Computed values

Q: What does DFT-HSE06 give for the calcium protactinium fluoride CaPaF6 [#225]?
A: The calculated minimum direct band gap is 3.57 eV.

Q: What does DFT-r2SCAN give for N4Si2Ti (0001) [#148]?
A: The surface energy σ is 2.15 J m-2.

Q: What does DFT-r2SCAN give for a (010)-oriented surface of Hf-Cu-Ga-Al compound HfCu6Ga4Al2 [#71] (remark: on the HfGa4 side of (010), nearest to Ga and Hf)?
A: The energy barrier for NH3 dissociation from the molecularly adsorbed state (r²SCAN) is 1.17 eV, the r2SCAN transition-state energy for NH3 dissociation is -0.17 eV and the r2SCAN final-state (FS) energy of NH3 split into neighbouring adsorbates is -0.85 eV.

Q: What does r2SCANh give for Ca2RhNbO6 [P21/c]?
A: The formation energy from the elements is -2.71 eV per atom.

Task: estimate the DFT-HSE06 result for Na2MgCl4 [Fd-3m].
Answer: calculated minimum direct band gap 6.51 eV

Task: estimate the r2SCAN+U result for the iron oxide Fe5O7 [#8].
Answer: maximum magnetic moment on an individual atom 3.92 μ_B, saturation magnetic polarisation J_s 0.40 T and min(E_non-FM) − E_FM -116 meV per magnetic atom

Task: estimate the r2SCAN+rVV10 result for the zinc tin nitride ZnSnN2 [#157].
Answer: modulus of rigidity (G) 67 GPa and modulus of elasticity in tension 175 GPa

Q: What does r2SCAN+U give for I2NiO6 [#143]?
A: The maximum magnetic moment on an individual atom is 1.72 μ_B, the saturation magnetic polarisation J_s is 0.00 T and the min(E_non-FM) − E_FM is -1 meV per magnetic atom.

Task: estimate the GW (G0W0 from r2SCAN) result for Ga6SeTe5 [#36] (start: r²SCAN).
Answer: calculated band gap 1.52 eV

Q: What does r2SCAN+rVV10 give for the nickel aluminum sulfide NiAl2S4 [#164]?
A: The average volume per atom is 19.3 Å3/atom.

Experimentally, CuInS2 (I-42d) has a formation enthalpy of -221.7 kJ/mol.
Q: What does DFT-HSE06 give for chalcopyrite CuInS2 [#122]?
A: The formation energy from the elements is -0.64 eV per atom.

Q: What does DFT-r2SCAN give for CoSi4 [R-3m]?
A: The compression modulus is 132 GPa.

Q: What does DFT-r2SCAN give for a (221)-oriented surface of Pd-Sn compound PdSn2 [#64]?
A: The E_vac − E_F is 4.43 eV.

Task: estimate the DFT-r2SCAN result for AsNi9Si2 [#65].
Answer: formation energy from the elements -0.33 eV per atom

Q: What does DFT-HSE06 give for HMgMoNaO5 [#62]?
A: The formation energy from the elements is -2.08 eV per atom.

Q: What does r2SCAN, with faces that a learned potential relaxed and DFT didn't give for As4Ga2SiZn [#121]?
A: The energy of formation of a 5 nm nanocrystal based on surface slabs optimised with an ML potential instead of DFT is -0.201 eV per atom.